According to LDA, Ni₄GeSi₃ [R3] (ε_biax = +3% in the (101̄0) plane) has a density of states within about 0.2 eV of the Fermi level of 0.398 states/eV per atom.
At the PBEsol level, monoclinic MnCuO₂ (uniaxial ε_[010] = +1.5%, ε_⊥ = 0) (remark: doubtful) shows a density of states within about 0.2 eV of the Fermi level of 0.106 states/eV per atom, a spin polarisation near the Fermi level of 80.35 % and a uniaxial stress, positive in tension of 3.479 GPa.
According to r²SCAN, GaInNAs [R3m] has a density of states within about 0.2 eV of the Fermi level of 0.233 states/eV per atom.
At the optB86b-vdW level, CuIrTi₂ [P4/mmm] (using the Ti₂CoCu cell parameters) shows a density of states within about 0.2 eV of the Fermi level of 0.850 states/eV per atom and a mean Fermi velocity of 2.256 10⁵ m/s.
According to PW91, InTlSSe [P4/mmm] (ε_biax = +1.2% in the (100) plane) has a density of states within about 0.2 eV of the Fermi level of 0.543 states/eV per atom, a mean Fermi velocity of 6.762 10⁵ m/s, an energy relative to the unstrained cell of 1.733 meV/atom and a mean in-plane stress, positive in tension of 0.796 GPa.
According to PBEsol, Ru₃Hf₃As₂P [P6̄] (ε_biax = +3% in the (112̄0) plane) has a density of states within about 0.2 eV of the Fermi level of 0.540 states/eV per atom and a mean in-plane stress, positive in tension of 9.860 GPa.
According to LDA, δ-WN [P-6m2] (+1.2% uniaxial strain along [1-100]) has a density of states within about 0.2 eV of the Fermi level of 0.489 states/eV per atom, a mean Fermi velocity of 7.304 10⁵ m/s, an energy relative to the unstrained cell of 2.557 meV/atom and a uniaxial stress, positive in tension of 6.657 GPa.
According to PBE, MoWCSi [Pmm2] (ε_biax = -0.5% in the (100) plane) has a density of states within about 0.2 eV of the Fermi level of 0.465 states/eV per atom, a mean Fermi velocity of 3.836 10⁵ m/s, an energy relative to the unstrained cell of 0.720 meV/atom and a mean in-plane stress, positive in tension of -1.427 GPa.
At the PBE level, cobalt aluminide [P6̄m2] shows a density of states within about 0.2 eV of the Fermi level of 0.646 states/eV per atom, a mean Fermi velocity of 4.461 10⁵ m/s, a spin polarisation near the Fermi level of -19.73 % and a largest spin moment on one atom of 0.695 μB.
According to WC, Al₂CoNb [P4/mmm] has a density of states within about 0.2 eV of the Fermi level of 0.770 states/eV per atom and a mean Fermi velocity of 3.505 10⁵ m/s.
According to PBEsol, copper indium oxide [P3m1] (uniaxial strain ∥ [0001]: +3%) has a density of states within about 0.2 eV of the Fermi level of 0.439 states/eV per atom, a mean Fermi velocity of 1.909 10⁵ m/s, an energy relative to the unstrained cell of 2.411 meV/atom and a uniaxial stress, positive in tension of 2.268 GPa.
At the revPBE level, TaTiC₂ [R3̄m] shows a density of states within about 0.2 eV of the Fermi level of 0.303 states/eV per atom and a mean Fermi velocity of 6.641 10⁵ m/s.
At the RPBE level, a sheet of HfSnS2Te2 (-1.5% uniaxial strain in its plane, at right angles to a shortest lattice vector) shows a density of states within about 0.2 eV of the Fermi level of 0.253 states/eV per atom.
According to PBEsol+U, Mn₂NdSi₂ [I4/mmm] (uniaxial strain ∥ [110]: +2.25%) has a density of states within about 0.2 eV of the Fermi level of 0.572 states/eV per atom, a spin polarisation near the Fermi level of -13.16 % and a largest spin moment on one atom of 2.957 μB. As measured, unstrained Mn2NdSi2 (I4/mmm) has an ordered moment of 2.83 μB (for Nd, 1.6 K, neutron diffraction).
At the r²SCAN level, a free-standing 2D crystal of niobium diselenide (-1.2% in-plane biaxial strain) shows a density of states within about 0.2 eV of the Fermi level of 0.866 states/eV per atom, an energy relative to the unstrained cell of 4.621 meV/atom and a mean in-plane stress, positive in tension of -1.653 N/m.
At the PBEsol level, Sn₄CuAu₂Co [P2/m] (uniaxial strain ∥ [001]: +0.75%) shows a density of states within about 0.2 eV of the Fermi level of 0.517 states/eV per atom, an energy relative to the unstrained cell of 0.341 meV/atom and a uniaxial stress, positive in tension of 0.688 GPa.
At the r²SCAN level, TiTaN₂ [Imm2] shows a density of states within about 0.2 eV of the Fermi level of 0.668 states/eV per atom and a mean Fermi velocity of 2.497 10⁵ m/s.
According to LDA, SbVAs₂F₂ [P6̄m2] (ε_biax = -3% in the (0001) plane) has a density of states within about 0.2 eV of the Fermi level of 0.366 states/eV per atom.
At the r²SCAN level, W3Ge2Si4 [Cm] (+1.5% biaxial strain in the (100) plane) (remark: doubtful) shows a density of states within about 0.2 eV of the Fermi level of 0.099 states/eV per atom.
At the PBE level, ZnTi₃ [Pmm2] shows a density of states within about 0.2 eV of the Fermi level of 1.088 states/eV per atom and a mean Fermi velocity of 1.432 10⁵ m/s.
According to PBE, ReWSe₄ [P6̄m2] has a density of states within about 0.2 eV of the Fermi level of 0.559 states/eV per atom, a spin polarisation near the Fermi level of 10.97 % and a largest spin moment on one atom of 0.281 μB.
At the r²SCAN+rVV10 level, Ge₂Ga₂Te₅ [R3m] (remark: doubtful) shows a density of states within about 0.2 eV of the Fermi level of 0.257 states/eV per atom.
According to PBE+D3(BJ), L12 NbRu3 [Pm-3m] (-0.8% biaxial strain in the (001) plane) has a density of states within about 0.2 eV of the Fermi level of 1.091 states/eV per atom, a mean Fermi velocity of 4.947 10⁵ m/s, an energy relative to the unstrained cell of 2.195 meV/atom and a mean in-plane stress, positive in tension of -3.236 GPa.
At the rev-vdW-DF2 level, Sn₂ZnMg₂ [P2/c] (remark: doubtful) shows a density of states within about 0.2 eV of the Fermi level of 0.372 states/eV per atom.